DFT results

[DFT (LDA)] tetragonal CoAuP (No. 129): volume = 13 Å³ per atom
[PET-MAD-S 1.6 (machine-learned potential)] rhombohedral Ge2SnN4 (No. 160): volume = 11 Å³ per atom
[DFT (r2SCAN)] orthorhombic aluminum(II) oxide (No. 71): volume = 13 Å³ per atom
[DFT (r2SCAN)] orthorhombic ScTiB4 (No. 71): volume = 9 Å³ per atom
[vdW-DF3-opt2] ScGeO (P4/nmm): volume = 14 Å³ per atom
[MACE-MPA-0 (machine-learned potential)] monoclinic ordered Mg0.5Cd0.25Hg0.25Te (No. 6): volume = 37 Å³ per atom
[MACE-MPA-0 (machine-learned potential)] rhombohedral PrYO2 (No. 166): volume = 21 Å³ per atom
[DFT-PBEsol] tetragonal ordered Cd0.5Zn0.5Ga3 (No. 123): volume = 18 Å³ per atom
[hybrid DFT (HSE06)] CeCuOS (P4/nmm): volume = 17 Å³ per atom; vs experiment: volume = 16.06 Å³/atom (diffraction)
[DFT-PBEsol] monoclinic MgPbSn2Te4 (No. 10): volume = 31 Å³ per atom
[DFT-PBEsol] TaWO4 (P-421m): volume = 11 Å³ per atom
[r²SCAN+SOC] Hf2As (I4/mmm): volume = 19 Å³ per atom
[PET-OMAD-S (machine-learned potential)] tetragonal Nb4CuAg (No. 99): volume = 16 Å³ per atom
[DFT (LDA)] hexagonal Ta3AlB8 (No. 191): volume = 9 Å³ per atom
[DFT (r2SCAN)] tetragonal CrFe2GaC (No. 123): volume = 11 Å³ per atom
[BEEF-vdW] tetragonal TiNi6In (No. 123): volume = 13 Å³ per atom